Calculated properties

| compound | symmetry | system | method | remark | result | measured |
|---|---|---|---|---|---|---|
| Ge2InSb3Se8 | #21 | - | PBEsol | - | average DOS within approximately ±0.4 eV of the Fermi level 0.279 states/eV per atom | - |
| rocksalt GaN | #225 | - | GW (G0W0 from PBE) | - | calculated band gap E_g 1.4 eV | GaN (wurtzite, P63mc): band gap = 3.4 eV (optical) |
| Cs2I6LiSb | #225 | biaxial ε_∥ = +0.75%, (001) plane | PBEsol | - | m_e* 0.33 m0 | - |
| Hf-Pd-Al compound HfPdAl | #216 | - | optB88-vdW | - | formation energy -0.5 eV per atom | - |
| AsGaIn2P2 | #156 | keeping the In2GaP2Sb lattice | HSE03 | - | calculated direct band gap 0.540 eV | - |
| HO2Sc | #205 | - | PBE | doubtful | m_e* 1.32 m0 | - |
| Cd2S2SeZn | #44 | biaxial ε_∥ = -0.8%, (010) plane | Stillinger-Weber (force field) | - | energy difference ΔE with respect to the unstrained lattice 1.383 meV/atom; average of the two in-plane principal stresses (tension taken as positive) -1.133 GPa | - |
| MoSe2Te2W | #187 | - | r2SCAN | - | directionally averaged hole effective mass (harmonic mean) 0.973 m0 | - |
| TaB | Fm-3m | on the lattice of TaC | RPBE | - | average DOS within approximately ±0.2 eV of the Fermi level 0.176 states/eV per atom; average Fermi velocity 6.610 10⁵ m/s | - |
| ErGa2 | P6/mmm | -0.5% biaxial strain in the (10-10) plane | PBEsol | - | c-axis length 3.510 Å; mass density 8.798 g/cm3; mean distance to the closest neighbouring atom 2.699 Å; d_min(Ga–first shell) 2.516 Å; distance from Ga to its farthest first-shell neighbor 2.527 Å; lattice strain perpendicular to the (10-10) planes 0.262 % | unstrained ErGa2 (P6/mmm): a = 4.23, c = 4 Å (diffraction) |
| ZrTiS4 | Pmmn | - | PBE | - | mass density 2.861 g/cm3; mean distance to the closest neighbouring atom 2.423 Å; cell length a 3.569 Å; length of lattice vector b 4.955 Å; S-site bond length averaged over the 2 nearest neighbours 2.453 Å | - |
| yttrium aluminum nitride YAl3N4 | #156 | keeping the InAl3N4 lattice | PBEsol | - | calculated band gap E_g 2.3 eV | - |
| PdPtS2Se2 | #4 | -1.5% uniaxial deformation along [100] | r2SCAN | - | calculated direct band gap 0.948 eV | - |
| GeSi5 | #119 | (001)-plane biaxial strain: -2.25%, cell clamped out of plane | SevenNet-0 (machine-learned potential) | - | lowest optical phonon frequency at Γ (imaginary shown as negative) 116.7 1/cm | - |
| HfWZr2S8 | C2/m | - | MACE-MPA-0 (machine-learned potential) | - | lowest optical phonon frequency at Γ (imaginary shown as negative) -29.66 1/cm | - |
| indium aluminum oxide In3AlO6 | #146 | biaxial ε_∥ = -1.2%, (10-10) plane | MACE-MPA-0 (machine-learned potential) | - | volume 12 Å3/atom | - |